[Boltzmann equation in PET-MAD, on a structure that the potential relaxed and DFT didn't] LaPO4 in P6222, temperature: 300: direction-averaged lattice thermal conductivity at 300 K from the phonon BTE with a machine-learning interatomic potential = 2.45 W/m-K, largest principal value of the lattice thermal conductivity tensor at 300 K (machine learning interatomic potential, phonon BTE) = 3.90 W/m-K, Boltzmann-transport lattice thermal conductivity κ_l along the poorest-conducting direction at 300 K from a machine-learned force field = 1.73 W/m-K, anisotropy factor κ_lat(max)/κ_lat(min) at T = 300 K from the BTE with MLIP force constants = 2.26, average isotopically pure lattice thermal conductivity at 300 K (BTE, machine-learning potential) = 2.48 W/m-K, MLIP-predicted mean relative line width of the phonon modes at 300 K from the Peierls-Boltzmann equation = 2.5 % [measured: LaPO4 (P21/c): thermal conductivity 3.61 W/(m K) (polycrystal, 298 K, from thermal diffusivity)]
[Boltzmann equation in PET-MAD, on a structure that the potential relaxed and DFT didn't] La₃BN₃F₃ in P6₃/m, temperature: 300: direction-averaged lattice thermal conductivity at 300 K from the phonon BTE with a machine-learning interatomic potential = 4.19 W/m-K, largest principal value of the lattice thermal conductivity tensor at 300 K (machine learning interatomic potential, phonon BTE) = 6.39 W/m-K, Boltzmann-transport lattice thermal conductivity κ_l along the poorest-conducting direction at 300 K from a machine-learned force field = 3.09 W/m-K, anisotropy factor κ_lat(max)/κ_lat(min) at T = 300 K from the BTE with MLIP force constants = 2.07, average isotopically pure lattice thermal conductivity at 300 K (BTE, machine-learning potential) = 4.22 W/m-K, MLIP-predicted mean relative line width of the phonon modes at 300 K from the Peierls-Boltzmann equation = 1.6 %
[Boltzmann equation in PET-MAD (on a structure that the potential relaxed and DFT didn't)] Ba2HgO3 in R-3m, temperature: 300: direction-averaged lattice thermal conductivity at 300 K from the phonon BTE with a machine-learning interatomic potential = 2.20 W/m-K, largest principal value of the lattice thermal conductivity tensor at 300 K (machine learning interatomic potential, phonon BTE) = 3.00 W/m-K, Boltzmann-transport lattice thermal conductivity κ_l along the poorest-conducting direction at 300 K from a machine-learned force field = 1.70 W/m-K, anisotropy factor κ_lat(max)/κ_lat(min) at T = 300 K from the BTE with MLIP force constants = 1.77, average isotopically pure lattice thermal conductivity at 300 K (BTE, machine-learning potential) = 2.20 W/m-K, MLIP-predicted mean relative line width of the phonon modes at 300 K from the Peierls-Boltzmann equation = 6.9 %
[Boltzmann equation in PET-MAD, on a structure that the potential relaxed and DFT didn't] Tl₂Cu₂HfS₄ in C2/m, temperature: 300: direction-averaged lattice thermal conductivity at 300 K from the phonon BTE with a machine-learning interatomic potential = 0.72 W/m-K, largest principal value of the lattice thermal conductivity tensor at 300 K (machine learning interatomic potential, phonon BTE) = 1.20 W/m-K, Boltzmann-transport lattice thermal conductivity κ_l along the poorest-conducting direction at 300 K from a machine-learned force field = 0.32 W/m-K, anisotropy factor κ_lat(max)/κ_lat(min) at T = 300 K from the BTE with MLIP force constants = 3.72, average isotopically pure lattice thermal conductivity at 300 K (BTE, machine-learning potential) = 0.73 W/m-K, MLIP-predicted mean relative line width of the phonon modes at 300 K from the Peierls-Boltzmann equation = 6.3 %